Simulation summary

Formula  Symmetry  Case  measured  Method  Remark  Volume [Å³/atom]
FeB-type titanium monoboride  -  -2.4% biaxial strain parallel to (010)  unstrained TiB (Pnma): volume = 10.67 Å³/atom (diffraction)  CHGNet 0.3.0 (machine-learned potential)  -  11
Sn2ZnPbSeS3  Cm  -  -  DFT (PBEsol)  -  23
zincblende SiGe  -  -  -  Tersoff (force field)  -  21
MgAg2Cl2I2  I4/mmm  at p = 1.5 GPa  -  DFT (r2SCAN)  -  26
Ga3Zn3Ag2  R32  -  -  DFT (r2SCAN)  -  16
CuV3Hf2  R-3m  -  -  DFT (r2SCAN)  -  16
BAl6P2As5  Imm2  -  -  DFT (PBEsol)  -  21
TiVB2  Pmc21  at 15 GPa  -  PET-OMAD-S (machine-learned potential)  -  9
CdAuBaGe2  I-4m2  -  -  MACE-MPA-0 (machine-learned potential)  -  24
PtHfSe4  P-1  -  -  r2SCAN+D3(BJ)  -  24
TiMg6O8  Fm-3m  -  -  SevenNet-0 (machine-learned potential)  -  10
AlIrNbLi  P-43m  -  -  DFT (r2SCAN)  -  14
C17H22B10  P-1  at p = 1.5 GPa  C17H22B10 (P-1) at ambient pressure: volume = 9.63 Å³/atom (293 K, diffraction)  HSE06+D3(BJ)  -  8
SnSiO3  R3m  -  -  BLYP+D3(BJ)  doubtful  10
Cd3Ti9CN2  P-3m1  -  -  DFT (r2SCAN)  -  15
lead(II) sulfide  Amm2  -  PbS (Fm-3m): volume = 26.06 Å³/atom (250 K, diffraction)  DFT (r2SCAN)  -  31
calcium hydride  Fm-3m  -0.5% biaxial strain parallel to (001)  unstrained CaH2 (Pnma): volume = 11.98 Å³/atom (diffraction)  DFT (LDA)  -  12
FeCo2Ga4  I4/mmm  -1.2% biaxial strain in the (001) plane  -  DFT (PBEsol)  -  13
Pd2ZrMg  P6_3/mmc  -  -  DFT (r2SCAN)  -  18
AlLaTeSe  Pm  -  -  DFT (r2SCAN)  -  28
CH2ClI  Pna21  -0.5% biaxial strain in the (001) plane  unstrained CH2ClI (Pna21): volume = 20.71 Å³/atom (180 K, diffraction)  r2SCAN+D3(BJ)  -  20
Fe3Na5K4F18  P-3m1  -  -  PBE+U  -  15
TiFe3Cd2  P4/mmm  -  -  PET-OMat-S (machine-learned potential)  -  15
Zr2HfO6  P-3m1  -  -  DFT (PBEsol)  -  11
Ti2SiPTe2  P-4m2  -  -  r2SCAN+rVV10  -  20
Pd2CaGeSi  P4/nmm  -  -  DFT (r2SCAN)  -  18
NiCo2Mo3Si3  P3m1  uniaxial strain ∥ [1-100]: -2%  -  r2SCAN+rVV10  -  14
Sn4SSeTe2  Cmmm  -  -  PET-OMAD-S (machine-learned potential)  -  28
Sn6Si3C  I-4m2  at p = 2 GPa  -  DFT (r2SCAN)  -  25
Zn3Cd2SeSTe3  Cm  -  -  PET-MAD-S 1.6 (machine-learned potential)  -  28
Zn2CuBa  Cmcm  +1% biaxial strain parallel to (100)  -  DFT (r2SCAN)  -  23
AuIn3P2Te2  P-4m2  -  -  DFT (PBEsol)  -  29